Calculated properties

| crystal | symmetry | system | lab value | method | remark | result |
|---|---|---|---|---|---|---|
| RuCo2 | - | (100) film, about 9 Å thick ({10-12} on the underlying hexagonal axes), with Rh for the outermost Co | - | GGA-PBEsol | - | magnetic moment per atom 0.80 μB per atom |
| CsRbSnBr$_{2}$Cl$_{4}$ | I-4m2 | - | - | rev-vdW-DF2 | doubtful | harmonic mean of the directional hole effective masses 1.534 m_0 |
| CaZn$_{2}$P$_{2}$ | P-3m1 | - | volume = 19.31 Å³/atom (diffraction) | PET-OMAD-S (machine-learned potential) | - | V/N 18.5 Å³ per atom |
| 2H-CuAlO2 | P63/mmc | (11-20) surface, 7.1 Å film | - | MACE-MPA-0 (machine-learned potential) | - | surface energy σ 1.29 J m⁻² |
| CuSnO2 | P4mm | sheet, 1 layer | - | GGA-PBE | doubtful | electron work function 4.75 eV |
| Ga$_{2}$SeS | R3m | ultrathin sheet, 3 layers | - | PBE+D3(BJ) | - | cleavage energy E$_{cl}$ 0.31 J m⁻² |
| cadmium(II) iodide (CdI$_{2}$) | - | ultrathin sheet | - | revTPSS | - | computed energy gap 2.69 eV |
| B$_{4}$AlSb$_{3}$As$_{2}$ | Imm2 | - | - | GGA-PBE | - | average distance from As to its 3 nearest neighbors 2.147 angstrom |
| berndtite (tin(IV) sulfide) | P-3m1 | - | smallest direct gap = 2.88 eV (CdI2 type, single crystal, forbidden direct transitions, optical absorption) | r²SCAN+rVV10 | - | computed minimum vertical band gap 2.164 eV |
| HfSnPtSe$_{6}$ | P3m1 | neutral tin-on-selenium antisite defect (site 5 of 6), 36-atom cell | - | HSE | doubtful | total spin magnetic moment of the cell 0.492 Bohr magnetons; largest single-site spin moment (m$_{max}$) 0.044 Bohr magnetons |
| MgHgSeTe | R3m | thallium at the mercury position, 14.3% Tl | - | GGA-PBEsol | - | lattice constant a 4.437 angstrom; unit cell dimension c 21.72 angstrom; mean distance between the dopant and its 4 nearest neighbours 2.922 angstrom; relative variation of the volume per atom 1.456 % |
| chromium trifluoride (CrF$_{3}$) | R-3c | (10-10) surface, 4.3 Å film | - | r²SCAN | doubtful: it includes the strain energy of another functional's geometry | surface energy σ 0.69 J m⁻² |
| cubic perovskite KMnF3 | Pm-3m | Cu substituting for Mn, 1 in 8 | - | GGA-PBE | - | total spin magnetic moment of the cell 4.002 Bohr magnetons; largest single-site spin moment (m$_{max}$) 4.473 Bohr magnetons |
| In$_{2}$AsBi | P4mm | ultrathin sheet, 3 layers | - | r²SCAN | - | electronic DOS in a window of about ±0.2 eV centered on the Fermi energy 0.236 states/eV per atom |
| copper(II) telluride (CuTe) | Fm-3m | (110) surface, 9.5 Å film | - | PBE+D3(BJ) | - | electronic DOS in a window of about ±0.2 eV centered on the Fermi energy 0.480 states/eV per atom |
| trigonal selenium | P3$_{2}$21 | - | band gap = 1.8 eV (298 K) | DFT-LDA | - | computed energy gap 0.34 eV |
| SnSi$_{2}$Ge$_{3}$ (010) | Imm2 | 6.0 Å film, hydrogen-capped | - | HSE06@PBE | - | conduction band minimum below the vacuum level 2.86 eV |
| Sb3In2GaSe6Te3 | - | sheet | - | SevenNet-l3i5+D3(BJ) (machine-learned potential) | doubtful: the cell and its end members may not have kept one structure | mixing energy relative to isostructural SbGaSe$_{2}$Te and SbInSe$_{2}$Te sheets -2.873 meV per atom |
| CdHgTe$_{2}$ | R3m | neutral tellurium-on-mercury antisite defect, 28-atom cell | - | GGA-PBE | - | computed largest energy gap near the Fermi level 0.408 eV; computed ε(lowest unoccupied) − ε(highest occupied) 0.408 eV |
| Ge$_{7}$Si | R3m | arsenic at the germanium position (site 2 of 7), 3.57% As | - | GGA-PBEsol | - | lattice constant a 4.004 angstrom; unit cell dimension c 39.09 angstrom; mean distance between the dopant and its 4 nearest neighbours 2.489 angstrom; relative variation of the volume per atom 1.071 % |
| WPtNi | Imm2 | - | - | GGA-PBEsol | - | lattice constant a 2.715 angstrom; unit cell dimension b 3.759 angstrom; unit cell dimension c 7.992 angstrom; crystal density 17.82 g/cm³; mean nearest-neighbour distance 2.625 angstrom; min. internuclear distance 2.617 angstrom |
| BaZrTe$_{6}$ | Amm2 | - | - | vdW-DF-C09 | doubtful: it includes the strain energy of another functional's geometry | enthalpy of formation -0.74 eV/atom |
| vacancy-ordered double perovskite cesium hexabromoplatinate (110) | - | 15.0 Å film | bulk Cs2PtBr6 (Fm-3m): optical gap = 1.88 eV (powder) | r²SCAN | - | computed minimum vertical band gap 1.559 eV |
| 2H-WS2 | P63/mmc | neutral W vacancy, 24-atom cell, W-rich | - | DFT-LDA | - | E$_{form}$ 6.58 eV |
| Sc$_{3}$In$_{2}$N$_{5}$ (110) | I4/mmm | 6.9 Å film | - | GGA-PBE | - | surface energy σ 0.93 J m⁻² |
| Ni$_{2}$Cu$_{5}$ (001) | C2/m | 14.9 Å film | - | r²SCAN+rVV10 | - | electronic DOS in a window of about ±0.2 eV centered on the Fermi energy 0.597 states/eV per atom |
| ScZnInO$_{4}$ | R3m | neutral vacancy on the scandium sublattice, 28-atom cell, from the pure elements | - | GGA-PBE | doubtful: it includes the strain energy of another functional's geometry | E$_{form}$ 12.03 eV |
| W$_{3}$GeSi$_{5}$ (001) | C2 | 13.3 Å film | - | GGA-PBEsol | - | surface energy σ 2.18 J m⁻² |
| Ga$_{6}$AsP$_{4}$N | P1 | - | - | PBE+D3(BJ) | doubtful: it includes the strain energy of another functional's geometry | enthalpy of formation -0.32 eV/atom |
| HfSnN2Cl2 | - | sheet | - | GGA-PBEsol | - | mean nearest-neighbour distance 2.292 angstrom; out-of-plane distance between the outermost atoms 6.405 angstrom; lattice constant a 3.474 angstrom; unit cell dimension b 6.326 angstrom; average distance from Hf to its 4 nearest neighbors 2.156 angstrom |
| delta′-niobium mononitride | - | neutral nitrogen interstitial, 36-atom cell, Nb-rich | - | SevenNet-0 (machine-learned potential) | - | E$_{form}$ 3.91 eV |
| CdSiCTe | P3m1 | aluminum at the silicon position, 1 in 9 | - | GGA-PBEsol | - | lattice constant a 3.853 angstrom; unit cell dimension c 6.796 angstrom; mean distance between the dopant and the closest atom 1.898 angstrom; relative variation of the volume per atom 0.214 % |